Simulation summary

r2SCAN-L run on NbRh2Al3 (P4/mmm) finished: DOS near EF (about ±0.4 eV) = 0.385 states/eV per atom
PET-MAD-S 1.6 (machine-learned potential) run on B2 PdAl (Pm-3m), +2.4% biaxial strain in the (001) plane, other dimensions held finished: wavenumber of the lowest-lying optical phonon at the Brillouin zone centre (negative if imaginary) = 208.2 cm⁻¹
PBEsol run on β-PbO₂ (P4₂/mnm, No. 136), biaxial ε∥ = +1.2%, (100) plane finished: lattice constant c = 3.454 Å, density ρ = 9.273 g/cm^3, average nearest-neighbour interatomic distance = 2.169 Å, minimum first-shell coordination distance d_min of O = 2.169 Å, largest O–ligand distance in the first coordination shell = 2.194 Å, out-of-plane strain normal to (100) = -1.924 % [measured: unstrained PbO2 (C4 (rutile) type, P42/mnm): a = 4.96, c = 3.39 Å; unstrained PbO2 (plattnerite, P42/mnm): density = 9.375 g/cm³ (given as specific gravity)]
LDA run on ilmenite CoMnO₃ finished: net magnetization = 0.0 μB/atom [measured: saturation moment per atom = 0.14 μB (ilmenite, approximate, per formula unit)]
PBEsol run on BaCaS₄ (P2/c, No. 13) finished: shear sound speed (polycrystalline) = 2.225 km/s, Debye temperature ΘD from the average sound velocity = 252.8 K
r2SCAN+SOC run on Nb3Mo2Rh (P4/mmm) finished: V/N = 16 Å^3/atom
LDA run on W₂RhCuAl₈ (P312, No. 149) finished: DOS near EF (about ±0.4 eV) = 0.502 states/eV per atom
r2SCAN+SOC run on La2AuZn (Pm) (remark: doubtful: it includes the strain energy of another functional's geometry) finished: formation energy = -0.6 eV atom⁻¹
vdW-DF-C09 run on Al5P3Sb2 (I-4m2) finished: formation energy = -0.4 eV atom⁻¹
HSE06 run on CuHf₂Bi₃ (P-4m2, No. 115) finished: formation energy = -0.1 eV atom⁻¹
HSE06 run on ZrTaFeAl₃ (R3m, No. 160) finished: calculated band gap = 0.0 eV
HSE06 run on Ba₂Sr₂Ag₄SbAs₃ (Cm, No. 8) finished: average bond length from Sb to its 3 closest atoms = 2.749 Å, average bond length from As to its 3 closest atoms = 2.671 Å
PBEsol run on KLiBe₂P₂ (P-3m1, No. 164) finished: calculated band gap = 1.4 eV
PBEsol run on wurtzite CdSe finished: V/N = 28 Å^3/atom [measured: volume = 28.05 Å³/atom (diffraction)]
PBEsol run on Zr₂AgGa (Pmm2, No. 25) (remark: without LO-TO splitting) finished: ω_max(Γ) = 214 cm⁻¹
r2SCAN run on Rb₂K₂SeS (Pmn2₁, No. 31), biaxial ε∥ = +1%, (010) plane finished: E(ε) − E(0) = 0.792 meV/atom, average in-plane normal stress (+ tensile, − compressive) = 0.366 GPa
PBEsol run on AlAsO4 (F-43m) finished: electron effective mass = 0.51 m_0
optB86b-vdW run on Al2NP (Pmm2) finished: DOS near EF (about ±0.4 eV) = 0.056 states/eV per atom
r2SCAN run on Mg3ZnGe2O8 (Cm) finished: average high-frequency dielectric constant = 3.615, orientationally averaged refractive index in the long-wavelength limit = 1.901
mBEEF run on RuCu₃ (P-6m2, No. 187) finished: V/N = 12 Å^3/atom
optB88-vdW run on Hf₂Ge (I4/mcm, No. 140), -0.5% axial strain in the [110] direction finished: DOS near EF (about ±0.2 eV) = 0.361 states/eV per atom, E(ε) − E(0) = 0.325 meV/atom, stress along the uniaxial loading direction (positive for tension) = -1.039 GPa
PBEsol run on Rh₃AsP (I2₁2₁2₁, No. 24), biaxial ε∥ = +0.8%, (100) plane (remark: without LO-TO splitting) finished: ω_max(Γ) = 408 cm⁻¹
PBEsol run on Mo₂CuRh (Pmm2, No. 25) finished: Hill-averaged Poisson ratio = 0.343, aggregate compressional wave velocity VP = 5.993 km/s, shear sound speed (polycrystalline) = 2.933 km/s, Debye temperature ΘD from the average sound velocity = 408.6 K
vdW-DF-C09 run on SnSiO4 (P1) (remark: doubtful: it includes the strain energy of another functional's geometry) finished: formation energy = -1.9 eV atom⁻¹